First-principles data

| formula | symmetry | system | theory | result | experiment |
|---|---|---|---|---|---|
| AlB<sub>2</sub>N<sub>3</sub> | I-4m2 | +1.6% biaxial strain in the (001) plane | MS2 | harmonic mean of the directional hole effective masses 0.811 m_0; strain energy E<sub>s</sub> 6.591 meV atom⁻¹; average in-plane stress (tensile positive) 9.621 GPa | - |
| rutile SnO<sub>2</sub> | P4<sub>2</sub>/mnm | +1.5% biaxial strain in the (001) plane | mBJ | calculated electronic band gap 2.7 eV | unstrained SnO2 (rutile, P42/mnm): band gap = 3.8 eV (powder, UV-vis-NIR diffuse reflectance) |